Calculated properties

compound; symmetry; case; experiment; theory; remark; result
Cs2LiMnCl6; P4/mmm; -; -; r2SCAN+U+rVV10; -; total magnetic moment per atom 0.00 μB/atom
GaHf4C3(10-12) surface; P3m1, trigonal; -; -; r²SCAN; -; surface energy per unit area 1.89 J/m^2
AlSiSe; R-3m; -; -; r2SCAN+rVV10; -; "mass density 3.17 g cm⁻³; cohesive energy (E_coh) 4.33 eV per atom"
lead difluoride; P-62m, hexagonal; -; PbF2 (phase not stated): formation enthalpy = -664 kJ/mol (298 K); r2SCAN+rVV10; -; ΔEf -2.58 eV per atom
Ta2PbCs2O7; R-3m, rhombohedral; -; -; HSE; -; calculated energy band gap 4.75 eV
AlAcSm; Pnma, orthorhombic; -; -; the Hubbard-I limit (on PBEsol, with multiplets scaled to measurement); -; "energy of the unoccupied 4f level above the Fermi level 0.50 eV; mean lanthanide oxidation state in the Hubbard-I limit 3"
SnGe2O6; P42/mnm; -; -; GGA-PBEsol; -; total magnetic moment per atom 0.00 μB/atom
thoreaulite (Ta2SnO6); -; gap: G0W0, wavelength: 589, thickness: 500; -; r2SCAN+rVV10 with independent particles and G0W0's gap, at 589 nm; -; "refractive index at 589 nm (for photon energies below the direct gap) 2.31; refractive-index anisotropy Δn at 589 nm (when below the direct energy gap) 0.158"
RuNiF6; R-3, rhombohedral; -; -; r2SCAN+U; -; "energy difference ΔE = E(AFM) − E(FM) with both states in the same structure -14.2 meV per magnetic atom; change in E_AFM − EFM per 1% volume expansion 1.06 meV per magnetic atom; volume change on going from antiparallel to parallel spin order 0.92 %; moment magnitude with parallel spin alignment relative to that with antiparallel alignment 1.02; absolute change in the FM–AFM energy difference for a 1% volume increase 1.06 meV per magnetic atom; magnitude of the critical volume strain for the energy crossover of the two magnetic orderings 11.8 %"
Ti2VRh3As3; I-4m2; -; -; r²SCAN; the magnetic order is undecided; E(lowest non-FM order) − E(FM) 1 meV per magnetic atom
BiKCs2F6; Fm-3m, cubic; -; -; r²SCAN; -; "mass density 4.73 g cm⁻³; energy relative to the most stable decomposition products 5 meV atom⁻¹; cohesive energy (E_coh) 3.83 eV per atom"
CrGeS3; R-3, rhombohedral; -; -; GGA-PBE; -; "mass density 3.28 g cm⁻³; energy relative to the most stable decomposition products 49 meV atom⁻¹; cohesive energy (E_coh) 3.88 eV per atom"
Bi2FeO2F4; P21/c; -; -; r2SCAN+U; -; calculated energy band gap 1.24 eV
CsCl-type strontia; -; -; -; GGA-PBE; -; total magnetic moment per atom 0.00 μB/atom
vanadium dioxide; P21/c, monoclinic; -; density = 4.65 g/cm³ (monoclinic, X-ray density); r2SCAN+U; -; "mass density 4.16 g cm⁻³; energy relative to the most stable decomposition products 15 meV atom⁻¹"
Ba2AsO; I4/m, tetragonal; -; -; r2SCAN+rVV10; -; ΔEf -2.08 eV per atom